Simulation summary

Formula, Symmetry, Method, V/N [Å³/atom], observed
strontium titanium molybdenum oxide Sr2TiMoO6, I4/m, r²SCANh, 12.2, -
silver copper titanium chloride AgCuTiCl6, R3, hybrid DFT (HSE06), 27.2, -
BeHCl, P21/c, r²SCAN+rVV10, 14.6, -
SnNb3S6, P6322, DFT (r2SCAN), 21.3, -
chalcostibite CuSbS2, Pnma, r²SCAN+D4, 20.6, volume = 20.70 Å³/atom (diffraction)
B2 LuMg, Pm-3m, DFT (PBE), 25.9, volume = 25.89 Å³/atom (diffraction)
Co7O12, R-3, r²SCAN+rVV10, 8.6, -
RbClO4 (rubidium perchlorate), I41/amd, hybrid DFT (HSE06), 17.2, RbClO4 (Pnma): volume = 16.82 Å³/atom (diffraction)
CsYMgTe2S, Cmcm, r²SCAN+rVV10, 33.3, -
lithium protactinium selenide Li3PaSe4, P2/c, r²SCAN+rVV10, 21.8, -
lead manganese oxide Pb4MnO5, P21/m, r²SCAN+U, 19.6, -
MnFe2GeO6, R3, r²SCAN+U, 10.2, -
La2OS, R-3m, DFT (PBE), 21.1, -
MnCrO4 (manganese chromate), Pca21, r²SCAN+U, 9.8, "MnCrO4 (Cmcm): volume = 12.84 Å³/atom (298 K, diffraction)"
RbZn2PS, I4mm, DFT (r2SCAN), 22.8, -
Ho5In3 intermetallic, Cmmm, DFT (PBEsol), 26.0, -
calcium beryllium antimonide CaBe2Sb2, P-3m1, DFT (r2SCAN), 22.2, -
beryllium chromium nitride Be2CrN3, P63/mmc, DFT (r2SCAN), 7.7, -
ScBH, R-3m, DFT (PBE), 9.4, -
CaPdBi, Pnma, DFT (r2SCAN), 24.2, -
titanium cobalt arsenide TiCoAs, P-62m, DFT (r2SCAN), 13.4, -
AlSbO3, P-31c, r²SCAN+rVV10, 13.9, -
lanthanum osmium boride LaOs2B2, I4/mmm, DFT (r2SCAN), 16.4, -
1:2 ordered perovskite barium calcium niobate, -, DFT (r2SCAN), 14.7, -